Calculated properties

crystal & symmetry & case & functional & result & measured \\
\hline
CuZr & Pm-3m & -3% biaxial strain in the (111) plane & DFT (PBE) & cell parameter a 3.245 Å; ρ 7.544 g/cc; mean distance to the closest neighbouring atom 2.768 Å; shortest Zr–neighbor distance in the first coordination shell 2.768 Å; longest Zr bond length in the first coordination shell 2.931 Å; ε$_{zz}$ (z normal to the (111) plane) 3.496 % & unstrained CuZr (amorphous): density 7.3 g/cm³ (melt-spun metallic glass ribbon); unstrained CuZr (Pm-3m): a = 3.262 Å (experimental value quoted from Pearson's handbook) \\
orthorhombic Mo1 Ta1 & Cmmm & (100) plane strained biaxially by +0.75% & DFT (PBE) & cell parameter a 3.218 Å; length of lattice vector b 4.696 Å; unit-cell parameter c 4.515 Å; ρ 13.48 g/cc; mean distance to the closest neighbouring atom 2.772 Å; shortest Mo–neighbor distance in the first coordination shell 2.772 Å & - \\
trigonal Mo2 S1 Te3 & P3m1 & P3m1 site ordering, fraction of unlike pairs = 14% & rev-vdW-DF2 & cell parameter a 3.446 Å; unit-cell parameter c 13.70 Å; ρ 7.152 g/cc; mean distance to the closest neighbouring atom 2.634 Å & - \\
trigonal Mg1 Se2 Te2 Zn3 & P3m1 & (0001) plane strained biaxially by +0.8% & DFT (PBEsol) & cell parameter a 4.213 Å; unit-cell parameter c 27.51 Å; ρ 4.976 g/cc; mean distance to the closest neighbouring atom 2.533 Å; shortest Te–neighbor distance in the first coordination shell 2.603 Å; longest Te bond length in the first coordination shell 2.790 Å & - \\
Li8VO5F & P63 & - & PBE+U & cell parameter a 5.629 Å; unit-cell parameter c 10.86 Å & - \\
Ag2Cu3NiSn2 & Amm2 & +2% biaxial strain in the (001) plane & DFT (PBEsol) & cell parameter a 4.457 Å; length of lattice vector b 5.621 Å; unit-cell parameter c 9.788 Å; ρ 9.515 g/cc; mean distance to the closest neighbouring atom 2.677 Å; shortest Ni–neighbor distance in the first coordination shell 2.674 Å & - \\
monoclinic Mo1 Re1 Te8 W2 & Pm & +0.8% [100] uniaxial strain & PBE+D3(BJ) & cell parameter a 6.346 Å; length of lattice vector b 3.440 Å; unit-cell parameter c 13.57 Å; ρ 9.407 g/cc; mean distance to the closest neighbouring atom 2.719 Å; shortest W–neighbor distance in the first coordination shell 2.708 Å & - \\
monoclinic Mo3 S6 Se2 W1 & Cm & under 3 GPa & r2SCAN+D3(BJ) & cell parameter a 24.83 Å; length of lattice vector b 3.175 Å; unit-cell parameter c 5.497 Å; ρ 6.458 g/cc; mean distance to the closest neighbouring atom 2.411 Å; shortest Mo–neighbor distance in the first coordination shell 2.388 Å & - \\
tetragonal Au2 Mn1 & I4/mmm & under 15 GPa & DFT (PBE) & cell parameter a 3.283 Å; unit-cell parameter c 8.575 Å; ρ 16.14 g/cc; mean distance to the closest neighbouring atom 2.698 Å; shortest Mn–neighbor distance in the first coordination shell 2.698 Å; longest Mn bond length in the first coordination shell 2.912 Å & Au2 Mn1 (body-centred tetragonal, I4/mmm) at ambient pressure: density 15.33 g/cm³ (powder, Debye-Scherrer X-ray diffraction); Au2 Mn1 (tetragonal, I4/mmm) at ambient pressure: a = 3.369, c = 8.756 Å \\
tetragonal Co2 Ni1 Si6 & I4/mmm & (001) plane strained biaxially by -1% & DFT (PBEsol) & cell parameter a 3.728 Å; unit-cell parameter c 16.18 Å; ρ 5.097 g/cc; mean distance to the closest neighbouring atom 2.287 Å; shortest Ni–neighbor distance in the first coordination shell 2.320 Å; longest Ni bond length in the first coordination shell 2.320 Å & - \\
monoclinic Ge3 Si5 Ti8 & P2/m & - & DFT (PBEsol) & cell parameter a 4.326 Å; length of lattice vector b 3.616 Å; unit-cell parameter c 15.10 Å; ρ 5.227 g/cc; mean distance to the closest neighbouring atom 2.602 Å; interaxial angle β in the conventional cell 94.34 ° & - \\
tetragonal ZrTiO$_4$ (zirconium titanate) & P$\bar{4}$m2 & under 2.5 GPa & DFT (PBEsol) & cell parameter a 3.472 Å; unit-cell parameter c 5.109 Å; ρ 5.477 g/cc; mean distance to the closest neighbouring atom 1.984 Å; shortest O–neighbor distance in the first coordination shell 1.955 Å; longest O bond length in the first coordination shell 2.014 Å & ZrTiO4 (orthorhombic, Pbcn) at ambient pressure: density 5.15 g/cm³ (theoretical density from unit cell) \\